According to HSE06, CsYS$_{2}$ (space group R-3m) has a volume of 29.0 Å3/atom. According to r2SCAN, CuAl$_{2}$Se$_{4}$ (space group I-42m) has a volume of 23.4 Å3/atom. At the SCAN+rVV10 level, Au$_{2}$AgZn (space group Fm-3m) (P = 16 GPa) shows a volume of 14.8 Å3/atom. According to HSE06, Hf$_{5}$BN$_{4}$ (space group I4/m) (P = 6 GPa) has a volume of 11.8 Å3/atom. At the r2SCAN+D3(BJ)+SOC level, BaZnTe2O7 (space group Ama2) (-3% biaxial strain in the (001) plane) shows a volume of 13.4 Å3/atom. Experiment gives unstrained BaZnTe2O7 (Ama2) a volume of 14.12 Å³/atom (296 K, diffraction). According to r2SCAN, manganese niobate (space group C2/m) has a volume of 12.7 Å3/atom. Measurements on MnNb2O6 (Pbcn) find a volume of 11.73 Å³/atom (diffraction). At the MACE-MPA-0 (machine-learned potential) level, KNbSe$_{3}$ (space group R-3) (remark: doubtful) shows a volume of 31.6 Å3/atom. According to PET-OMAD-S (machine-learned potential), Ti2GeN (space group R-3m) has a volume of 12.7 Å3/atom. According to PBEsol, Ga$_{2}$Al$_{2}$N$_{3}$P (space group Cmm2) (+1% equibiaxial strain in (001)) has a volume of 13.1 Å3/atom. At the PET-OMat-S (machine-learned potential) level, CsKCa2Sb2 (space group P4mm) shows a volume of 42.0 Å3/atom. According to PBEsol, YIn$_{3}$ (space group I4/mmm) has a volume of 24.2 Å3/atom. In experiments on YIn3 (Pm-3m), the volume is 24.33 Å³/atom (diffraction). According to r2SCAN, Cs$_{2}$PoI$_{6}$ (space group I4/m) (+4.5% equibiaxial strain in (001)) has a volume of 49.7 Å3/atom. In the lab, unstrained Cs2PoI6 (Fm-3m) shows a volume of 45.52 Å³/atom (diffraction). At the PBEsol level, VRuGa (space group I4mm) shows a volume of 13.3 Å3/atom. At the LAK level, Ca$_{2}$CuSi (space group Amm2) shows a volume of 24.6 Å3/atom. At the PBEsol level, beta-indium(I) chloride (space group Cmcm) shows a volume of 27.6 Å3/atom. As measured, InCl (P213) has a volume of 29.56 Å³/atom (diffraction). According to PBEsol, La$_{3}$LuO$_{6}$ (space group P3m1) (uniaxial strain ε = +1.2% along [0001]) has a volume of 15.2 Å3/atom.